Computed values

BaRhSi [P213], -1% biaxial strain in the (110) plane by CHGNet 0.3.0 (machine-learned potential) → volume 24.7 Å³/atom
orthorhombic inverse perovskite Sr3SiO, [010]–[001] shear strain: +6.75% by r2SCAN → mean distance to the nearest neighbour 2.669 Å, shortest distance from Sr to its first shell of neighbours 2.538 Å, longest distance from Sr to its first shell of neighbours 2.600 Å
Ti3Re8Al [P3m1, no. 156], (0001)-plane biaxial strain: -1.5% by r2SCAN (remark: doubtful: the average over energy may be far from the value at the Fermi level itself, and can even change the other way) → density of states within about 0.4 eV of the Fermi level 0.742 states/eV per atom
La3Fe2Co6Ni [R-3m] by PBEsol → volume 14.5 Å³/atom
ZnSnN2 [R3m], started as Cm by HSEsol → calculated band gap 0.00 eV
BaSeF6 [C2, no. 5] by r2SCAN (remark: doubtful: it includes the strain energy of another functional's geometry) → formation energy -2.67 eV/atom
anatase TiO2 [I41/amd, no. 141], (001)-plane biaxial strain: -1% by B3LYP → calculated band gap 4.10 eV; vs measured: unstrained TiO2 (anatase, I41/amd): band gap = 3.2 eV
Mg2AgAlTe4 [I-42m, no. 121] by BEEF-vdW → formation energy -0.62 eV/atom